Computed values

We ran optB88-vdW on MnFeGe in Pmmn (+2.4% biaxial strain in the (001) plane, other dimensions held) and found that its net magnetic moment μ is 1.64 Bohr magnetons per atom.

We ran DFT (r2SCAN) on Ca2BiNbO6 in C2/m (-1% uniaxial strain along [010]) and found that its directionally averaged hole effective mass (harmonic mean) is 0.537 mₑ, its energy relative to the unstrained structure is 0.792 meV/atom and its uniaxial stress (tension positive) is -1.578 GPa.

When Zn2SnSiAs4 in I-42m is calculated with hybrid DFT (HSE06), the calculated direct band gap is 0.786 eV.

We ran SevenNet-0 (machine-learned potential) on Sc5CoGa4 in P4/mmm (-2% biaxial strain in the (001) plane) and found that its mean atomic volume is 18.6 Å³ per atom.

When rhombohedral ZrTi2MoN4 in R3m (-0.5% biaxial strain in the (0001) plane) is calculated with DFT (r2SCAN), the energy relative to the unstrained structure is 0.842 meV/atom and the mean in-plane stress σ∥ (positive = tensile) is -2.218 GPa.

When monoclinic TiSnPtTe6 in Cm (-3.6% biaxial strain in the (010) plane) is calculated with DFT (LDA), the D(E) averaged from about 0.2 eV below to about 0.2 eV above EF is 0.310 states/eV per atom.

We ran PET-OMat-S+D3(BJ) (machine-learned potential) on HfSn4S4Se6 in P3m1 and found that its E_form is -0.65 eV per atom.

When MgHg4S2Se3 in Imm2 is calculated with PET-MAD-S 1.6 (machine-learned potential), the B0 is 49 GPa.

When monoclinic La2ScLuO6 in Pm is calculated with MACE-MPA-0 (machine-learned potential), the lowest optical phonon frequency at Γ (imaginary shown as negative) is 78.34 cm^-1.

In the lab, unstrained Cs2PtI6 (Fm-3m) shows an optical gap of 1.3 eV (powder, UV-vis-NIR with integrating sphere). When Cs2PtI6 in Fm-3m (+1.5% biaxial strain in the (111) plane) is calculated with HSE06@PBE, the calculated VBM–CBM gap is 1.32 eV.

When tetragonal NaBaAgGeS4 in I-4 is calculated with DFT-PBEsol (remark: without LO-TO splitting), the highest phonon wavenumber at q = 0 (without LO–TO splitting) is 377 cm^-1.

When rhombohedral ScSbSeTe2 in R3m is calculated with HSE06+D3(BJ), the calculated VBM–CBM gap is 0.89 eV.

When rhombohedral KMg4As3 in R-3m is calculated with hybrid DFT (HSE06), the density is 2.980 g/cm^3, the mean nearest-neighbor separation is 2.702 angstrom, the a-axis length is 4.401 angstrom, the c-axis lattice parameter is 35.99 angstrom and the average first-shell bond length around the As site is 2.722 angstrom.

We ran EAM (force field) on tetragonal Ta3Ni4 in I4/mmm (-2% uniaxial strain along [100]) and found that its energy relative to the unstrained structure is -1.208 meV/atom and its uniaxial stress (tension positive) is 1.459 GPa.

We ran DFT (r2SCAN) on RuZrNbN2 in R3m and found that its E_form is -0.90 eV per atom.

We ran MACE-MPA-0 (machine-learned potential) on monoclinic Zr3TiCo4Ge4 in Pm (+0.8% uniaxial strain along [100]) and found that its mean atomic volume is 15.3 Å³ per atom.

When cubic Co4N (tetracobalt nitride) in Pm-3m is calculated with vdW-DF2, the 589 nm reflectivity is 56.53 %, the real part of the complex refractive index at 589 nm is 2.507, the extinction coefficient k at 589 nm is 3.282, the real part of the complex refractive index at 193 nm is 1.062 and the extinction coefficient k at 193 nm is 1.726.

We ran hybrid DFT (HSE06) on monoclinic SnPtSSe3 in Pm and found that its calculated VBM–CBM gap is 1.00 eV.

We ran DFT (r2SCAN) on tetragonal Mg6SnAl in P4/mmm (+1.5% biaxial strain in the (100) plane) and found that its c-axis lattice parameter is 8.907 angstrom, its density is 2.789 g/cm^3, its mean nearest-neighbor separation is 3.079 angstrom, its minimum distance from Mg to its nearest neighbors is 3.064 angstrom, its maximum distance from Mg to its first-shell neighbors is 3.207 angstrom and its strain perpendicular to the (100) plane is -1.136 %.

We ran DFT-PBEsol on hexagonal UIrAl in P-62m and found that its mean atomic volume is 18.1 Å³ per atom.

When Ca4TeSF4 in Cmmm (+2.4% uniaxial strain along [010], other dimensions held) is calculated with GLLB-SC, the calculated VBM–CBM gap is 4.47 eV.

We ran DFT-PBEsol on Ta2Nb2VN5 in P-6m2 (+1.5% biaxial strain in the (0001) plane) and found that its mean atomic volume is 10.5 Å³ per atom.

When monoclinic Cd3Sn2S3Te2 in Cm (on the lattice of Pb3Sn2S3Te2) is calculated with DFT (r2SCAN), the calculated VBM–CBM gap is 0.28 eV.

When monoclinic C3H6S in P2_1/c (at 1.5 GPa) is calculated with DFT (LDA) (remark: doubtful), the directionally averaged hole effective mass (harmonic mean) is 2.224 mₑ.